Calculated properties

Task: estimate the PBEsol result for Cr₂TaNbC₄ (space group Imma) (ordered, space group Imma, 62% unlike pairs) (remark: not the ground state).
Answer: magnetic moment 0.38 μB per atom

Q: What does HSE06 give for Ge₃Si₂C (space group P3m1) (at 6 GPa)?
A: The density of states within about 0.4 eV of the Fermi level is 0.066 states/eV per atom.

Task: estimate the r²SCAN result for KPrO2 (space group R-3m).
Answer: density of states within about 0.2 eV of the Fermi level 1.267 states/eV per atom, mean Fermi velocity 0.463 10⁵ m/s, spin polarisation near the Fermi level 100 % and largest spin moment on one atom 1.841 μB

Q: What does r²SCAN give for Zr₃VCN₃ (space group P4/mmm) (at the lattice parameters of Zr₃HfCN₃)?
A: The mean distance to the nearest neighbour is 2.299 Å and the mean distance from the V site to its 6 nearest neighbours is 2.300 Å.

Q: What does HSE06 give for WRu₈ (space group I4/mmm)?
A: The formation energy is 0.12 eV per atom.

Q: What does PBEsol give for LuFeSi (space group Cmcm)?
A: The density of states within about 0.2 eV of the Fermi level is 0.794 states/eV per atom, the spin polarisation near the Fermi level is -21.91 %, the shear modulus (Hill average) is 74.34 GPa, the Young's modulus (Hill average) is 187.8 GPa, the largest spin moment on one atom is 0.943 μB and the energy relative to the Pnma structure is 52.30 meV/atom.

Q: What does PBEsol give for AuPbBi (space group P3m1)?
A: The density is 12.09 g/cm³, the mean distance to the nearest neighbour is 2.841 Å, the lattice constant a is 4.387 Å, the lattice constant c is 5.052 Å and the mean distance from the Pb site to its 3 nearest neighbours is 2.889 Å.

Q: What does r²SCAN give for Eu2CuAu3Sn4 (space group C222)?
A: The magnetic moment is 1.38 μB per atom.

Q: What does HSE06 give for Cd₃BeS₂Te₂ (space group Pm) (+0.75% equibiaxial strain in (001))?
A: The longest distance from Te to its first shell of neighbours is 2.892 Å and the strain normal to the (001) plane is -0.534 %.

Task: estimate the PET-OMAD-S (machine-learned potential) result for Sn2Ta2SSe7 (space group P3m1) (remark: doubtful: it includes the strain energy of another functional's geometry).
Answer: formation energy -0.55 eV per atom

Task: estimate the PBEsol+DMFT result for Ta2MnRu3 (space group P4/mmm).
Answer: largest lasting moment of a d shell in the paramagnet 3.801 μB and largest instantaneous moment of a d shell 3.925 μB

Q: What does PBEsol give for InGeTe₂ (space group P4/mmm)?
A: The density of states within about 0.4 eV of the Fermi level is 0.415 states/eV per atom and the energy relative to the R-3m order is 13.11 meV/atom.

Q: What does r²SCAN give for kyanite (Al2SiO5) (space group P-1) (+1% biaxial strain in the (001) plane)?
A: The lattice constant a is 5.624 Å, the lattice constant b is 7.194 Å, the lattice constant c is 7.815 Å, the density is 3.619 g/cm³ and the mean distance to the nearest neighbour is 1.718 Å.
When Al2SiO5 (P-1) is measured, a = 7.12, b = 7.848, c = 5.574 Å (single crystal, single-crystal X-ray diffraction, on the paper's own axes). When unstrained Al2SiO5 (kyanite, P-1) is measured, the density is 3.6 g/cm³.

Task: estimate the BEEF-vdW result for YTaPb (space group P4/nmm) (at the lattice parameters of YTaGe).
Answer: density of states within about 0.2 eV of the Fermi level 0.832 states/eV per atom

Task: estimate the LAK result for Lu₂IrCo (space group P4/mmm) (at 2.5 GPa).
Answer: density of states within about 0.2 eV of the Fermi level 0.338 states/eV per atom, mean Fermi velocity 5.835 10⁵ m/s, spin polarisation near the Fermi level 2.87 % and largest spin moment on one atom 1.419 μB

Task: estimate the v2-sregTM result for TaMo₂S₃Se₃ (space group Cm).
Answer: calculated band gap 0.00 eV

Q: What does WC give for Cd₅S₃SeTe (space group R3m)?
A: The density of states within about 0.2 eV of the Fermi level is 0.144 states/eV per atom.

Task: estimate the HSE06 result for MgZnPt₆ (space group Fm-3m).
Answer: calculated band gap 0.00 eV

Q: What does GLLB-SC give for Ge₂As₂Te₅ (space group P-3m1) (uniaxially strained by +1% along [0001])?
A: The calculated smallest direct gap is 0.678 eV.

Q: What does HSE06 give for NaGeBiTe3 (space group P3m1) (-1% uniaxial strain along [0001])?
A: The mean transverse strain is 0.238 %.

Q: What does LDA give for gamma-zirconium monohydride (+1.6% equibiaxial strain in (001))?
A: The volume is 12.6 Å³ per atom.
As measured, unstrained ZrH (P42/mmc) has a volume of 13.01 Å³/atom (diffraction).

Task: estimate the HSEsol result for TiRh (space group P4/mmm) (-2% equibiaxial strain in (001)).
Answer: calculated band gap 0.00 eV
As measured, unstrained TiRh (phase not stated) has a band gap of 0 eV (a metal, no gap).

Task: estimate the LDA result for NaVS₂ (space group R3m) (uniaxially strained by -2% along [11-20]) (remark: not the ground state).
Answer: magnetic moment 0.50 μB per atom

Task: estimate the PBEsol result for UCuAs₂ (space group P4/nmm).
Answer: elastic constant C13 89.94 GPa, elastic constant C33 132.1 GPa, elastic constant C44 71.08 GPa, largest spin moment on one atom 1.835 μB, Poisson's ratio (Hill average) 0.284 and longitudinal speed of sound in a polycrystal 4.268 km/s

Task: estimate the PET-OMAD-S (machine-learned potential) result for Ag₂CaCl₄ (space group C2/m) (remark: without LO-TO splitting).
Answer: highest zone-center phonon 242 cm⁻¹

Task: estimate the HSE06 result for CsMnRuO6 (space group P-31m).
Answer: largest spin moment on one atom 2.682 μB

Q: What does PBEsol give for CoRhAs₂ (space group P2₁/m)?
A: The bulk modulus is 181 GPa.

Task: estimate the HSE06+BSE result for C₆H₇BrO₃ (space group P1).
Answer: binding energy of the lowest direct exciton 2.121 eV, energy of the lowest bright exciton 4.777 eV and refractive index at 589 nm with excitons 1.723

Task: estimate the r2SCANh result for MgPb4S5 (space group R-3m).
Answer: calculated smallest direct gap 1.292 eV

Task: estimate the r²SCAN result for BaWPO₆ (space group P312).
Answer: density 5.999 g/cm³, mean distance to the nearest neighbour 1.863 Å, lattice constant a 5.026 Å, lattice constant c 5.670 Å and mean distance from the W site to its 6 nearest neighbours 1.966 Å

Task: estimate the r2SCAN+D3(BJ)-ATM result for C7H6FN3O4S2 (space group P1) (remark: doubtful).
Answer: electron effective mass 5.68 electron masses

Task: estimate the BLYP result for Ca₄Ir₂NiPtN₄ (space group Fmmm).
Answer: density of states within about 0.4 eV of the Fermi level 0.369 states/eV per atom